First-principles data

Formula & Symmetry & System & Method & Result & measured \\
\hline
CdSc2S4 & Fd-3m & temperature: 300 & PET-OMAD, anharmonic (SCPH), static frequency at 300 K, on a structure that the potential relaxed and DFT didn't & static SCPH frequency of the lowest zone-center optical mode at 300 K using an MLIP 79 cm-1 & - \\
Li2Ni4AlSi & P4/mmm & - & phonons alone in r²SCAN, at 300 K & electron MFP at 300 K from r²SCAN 16.1 nm & - \\
Ca2N & R-3m & - & r2SCAN & intrinsic (phonon-limited) resistivity along the easy transport direction at 300 K 6.68 μΩ·cm; electrical resistivity anisotropy ratio (max/min) 21.39; r2SCAN electron-phonon resistivity at 77 K in the Ziman approximation 0.88 μΩ·cm; phonon-limited (1/ρ)(dρ/dT) at T = 300 K from r2SCAN 0.41 % per K; r2SCAN Drude scattering time τ at 300 K 62.8 fs; Drude plasma frequency calculated with r2SCAN 2.82 eV & plasma energy 2.78 eV (Drude-Lorentz fit to reflectivity) \\
Na3Sr3GaAs4 & P63mc & - & r2SCAN & theoretical density 3.86 g/cc; formation energy with respect to competing phases -22 meV per atom; E_coh per atom 3.09 eV per atom & - \\
NaPb2IO6 & P21/c & - & r²SCAN+rVV10 & magnetic moment 0.00 μB/atom & - \\
SrNiP2 & Cmcm & - & r²SCAN+rVV10 & V/N 24.0 Å³ per atom & - \\
wurtzite BP & P63mc & - & HSE06 & calculated direct band gap 3.62 eV & BP (F-43m): smallest direct gap 4.25 eV (film, photo- and electroreflectance) \\
SrCaZr2O6 & P21/m & - & G0W0 from r²SCAN & minimum direct G0W0 band gap (r2SCAN starting point) 6.06 eV; direct QP gap minus fundamental QP gap (G_0W_0 from r2SCAN) 0.03 eV & - \\
LiSrInF6 & P-31c & temperature: 300 & Boltzmann equation in PET-MAD, on a structure that the potential relaxed and DFT didn't & off-diagonal fraction κOD/κL at 300 K (phonon Boltzmann transport, MLFF) 19 %; MLIP-BTE ratio of four-phonon to total scattering for heat-conducting modes at T = 300 K 9 %; phonon mean free path at 50% cumulative lattice thermal conductivity at 300 K (BTE, machine-learning potential) 13.8 nm & - \\
YCuGa3 & I4mm & - & r2SCAN & phonon-limited resistivity at 300 K along the most conductive direction (r2SCAN) 14.18 μΩ·cm; r2SCAN electrical resistivity anisotropy ratio (max/min) 2.92; r2SCAN electron-phonon resistivity at 77 K in the Ziman approximation 3.19 μΩ·cm; phonon-limited (1/ρ)(dρ/dT) at T = 300 K from r2SCAN 0.355 % per K; r2SCAN Drude scattering time τ at 300 K 12.5 fs; Drude plasma frequency calculated with r2SCAN 4.64 eV & - \\
AgPoI & P4/nmm & - & r²SCAN+rVV10 & spectral width of the transparent region above the lowest plasmon frequency 0.00 eV; bandwidth of hyperbolic dispersion 2.49 eV; chroma C* 23; color coordinate L* 84; a* (+ red, − green) -8; b* color value (+ yellow, − blue) 22 & - \\
NbB2 & P63/mmc & - & PBEsol, at 300 K with vibrations & PBEsol volume at 300 K including vibrational effects 10.35 Å³ per atom & - \\
Na3MoO3F3 & R3 & - & r2SCAN & ratio of coherence conductivity κc to total lattice thermal conductivity κL at 300 K (BTE with the r2SCAN functional) 16 %; lattice thermal conductivity anisotropy ratio κ_max/κ_min at 300 K (BTE, r2SCAN) 1.25; minimum over directions of the lattice thermal conductivity κl at 300 K from r2SCAN Boltzmann transport 1.79 W/(m·K); average phonon linewidth-to-frequency ratio at 300 K from the Boltzmann transport equation with r2SCAN 4.3 %; maximum directional lattice thermal conductivity at 300 K from the Boltzmann transport equation with r2SCAN 2.24 W/(m·K); MFP below which phonons contribute 50% of κ_lat at 300 K (r²SCAN, BTE) 13.4 nm & - \\
InGaS2 & P21/m & - & r²SCAN+rVV10 & calculated bandgap 1.55 eV & - \\
LiMgAg2 & Fm-3m & - & r2SCAN & V/N 16.9 Å³ per atom & - \\
NaVWO6 & R3 & - & r2SCAN & V/N 12.0 Å³ per atom & - \\
PtGeS & Pmn21 & - & r2SCAN & Debye sound velocity 3.08 km/s; fastest elastic wave speed in any crystal direction 5.75 km/s; slowest speed of sound in any crystal direction 2.12 km/s; longitudinal acoustic impedance of the polycrystalline aggregate 47.7 MRayl; κ_min (Cahill, 300 K) 0.80 W/(m·K) & - \\
La2SbH3 & P-3m1 & temperature: 300, bands: hse06, carriers: holes, doping: 19 & strained cells' levels (r²SCAN, without spin-orbit coupling) & valence-band deformation potential 3.4 eV & - \\
Y2MgGe2 & P4/mbm & - & r2SCAN & bandwidth of hyperbolic dispersion 0.00 eV; color coordinate L* 75; minimum ħω_p over polarizations 2.35 eV; LSPR quality factor −ε′/ε″ (λ = 633 nm) 0.00 & - \\
CaLuC4 & I41/amd & - & r2SCAN & formation energy -0.21 eV per atom & - \\
NaBeH3 & Immm & - & HSE06 & calculated direct band gap 4.84 eV; theoretical density 1.06 g/cc; formation energy with respect to competing phases 38 meV per atom & - \\
Li3AsSe4 & I-42m & - & r2SCAN & max. k_t² 0.4 %; maximum longitudinal piezoelectric strain coefficient 4.1 pC/N; maximum longitudinal piezoelectric constant e33 0.12 C/m2; largest thin-film transverse piezoelectric coefficient e31,f 0.17 C/m2; highest longitudinal piezoelectric g constant 59.8 mV m/N; maximum energy harvesting figure of merit e31,f²/ε 0.4 GPa & - \\
Ir3In2S2 & R-3m & - & r2SCAN & magnetic moment 0.00 μB/atom & - \\
Ba2Au3Ge5 & Ibam & metal: Na & r2SCAN & reductive stability limit versus sodium metal 0.64 V; specific capacity for the first step of reduction by sodium 44 mAh/g & - \\
KZnGe & P4/nmm & - & r2SCAN & calculated bandgap 0.00 eV & - \\
KCu2S2 & I4/mmm & - & r²SCAN+rVV10 & magnetic moment 0.00 μB/atom & - \\
PdNb2O6 & Immm & - & r2SCAN & formation energy -2.28 eV per atom & - \\
Na3O(NO2) & Cmm2 & - & r²SCAN, of the electrons alone & optical index n 1.811; birefringence 0.269 & - \\
Li3BN2 & P42/mnm & - & at 0 K, the Pockels tensor & largest linear electro-optic coefficient at constant strain 0.00 pm/V; best-direction ratio of clamped n³r to the dielectric constant along the field 0.00 pm/V; maximum clamped electro-optic figure of merit n³r 0.00 pm/V & - \\
half-Heusler LiCdAs & F-43m & temperature: 300, grain: 50 & Boltzmann equation in PET-MAD, on a structure that the potential relaxed and DFT didn't & average lattice thermal conductivity at 300 K for a grain size of 50 nm (BTE, machine-learning potential) 2.19 W/(m·K) & - \\
Na2CdPb & F-43m & - & PBE & magnetic moment 0.00 μB/atom & - \\
Li2BaGeO4 & I-42m & - & r2SCAN & electronic dielectric permittivity εel (r2SCAN meta-GGA) 3.18 & - \\